{"formula": "Co4NiVS8", "sg": "#160", "case": "+3% (0001) biaxial strain", "xc": "MACE-MPA-0 (machine-learned potential)", "mean atomic volume [A^3/atom]": 15.3}
{"formula": "HfCrRuAl", "sg": "F-43m", "case": "+2.4% biaxial strain in the (111) plane", "xc": "HSE", "maximum local spin moment [Bohr magnetons]": 3.445}
{"formula": "HfPd9Ga2", "sg": "P4/mmm", "case": "on the lattice of HfPd9Sn2", "xc": "HISS", "mean density of states in a window of roughly ±0.4 eV centred on E_F [states/eV per atom]": 0.353}
{"formula": "C12H12N2Te2", "sg": "P-1", "xc": "rVV10", "mean atomic volume [A^3/atom]": 11.3, "measured": "volume 11.63 Å³/atom (93 K, diffraction)"}
{"formula": "C4H6P10", "sg": "#14", "xc": "rVV10", "mean atomic volume [A^3/atom]": 16.1}
{"formula": "Zr2ScRu3", "sg": "#71", "xc": "vdW-DF", "remark": "doubtful: it includes the strain energy of another functional's geometry", "ΔE_f [eV/atom]": -0.49}
{"formula": "C4H4N8", "sg": "P21/c", "case": "at 6 GPa", "xc": "PET-MAD-S 1.6+D3(BJ) (machine-learned potential)", "lowest q = 0 optical phonon frequency ν_opt (minus sign if imaginary) [1/cm]": 61.86}
{"formula": "Ti5ZnGe2", "sg": "#139", "xc": "r²SCAN", "ΔE_f [eV/atom]": -0.28}
{"formula": "LaCo", "sg": "#194", "case": "-0.5% (0001) biaxial strain", "xc": "r²SCAN", "remark": "doubtful", "net magnetic moment μ [μB/atom]": 0.29}
{"formula": "KHf2PbSe6", "sg": "#15", "xc": "GGA-PBEsol", "ΔE_f [eV/atom]": -0.99}
{"formula": "MgHg5S6", "sg": "#21", "xc": "GGA-PBEsol", "remark": "doubtful", "ΔE_f [eV/atom]": -0.38}
{"formula": "ordered AlSe0.5S0.5", "sg": "#160", "xc": "r2SCAN+rVV10", "mean atomic volume [A^3/atom]": 23.3}
{"formula": "ordered CdSe0.125Te0.875", "sg": "#25", "xc": "r2SCAN+D4+SOC", "mean atomic volume [A^3/atom]": 34.0}
{"formula": "Ta4Ru", "sg": "I4/m", "xc": "HISS+SOC", "mean density of states in a window of roughly ±0.2 eV centred on E_F [states/eV per atom]": 0.445}
{"formula": "CaAuZn3", "sg": "#107", "xc": "r²SCAN", "remark": "without LO-TO splitting", "highest optical phonon frequency at Γ [1/cm]": 195}
{"formula": "Re2AlGaSi2", "sg": "#119", "xc": "PET-OMAD-S (machine-learned potential)", "incompressibility [GPa]": 202}